{"compound": "InPS4", "space_group": "I-4, No. 82", "system": "+0.75% biaxial strain in the (100) plane", "lab value": "unstrained InPS4 (I-4): band gap 3.44 eV", "method": "HSE06@PBE", "calculated band gap [eV]": 3.41}
{"compound": "Ti3Sb", "space_group": "Pm-3n", "method": "DFT-PBE", "density of states within about 0.2 eV of the Fermi level [states/eV per atom]": 1.706}
{"compound": "AlGa3Sb4", "space_group": "P-43m", "method": "MACE-MPA-0+D3(BJ) (machine-learned potential)", "volume [Å³ per atom]": 28.8}
{"compound": "SnZrTe4", "system": "sheet", "method": "HSEsol", "calculated band gap [eV]": 0.00}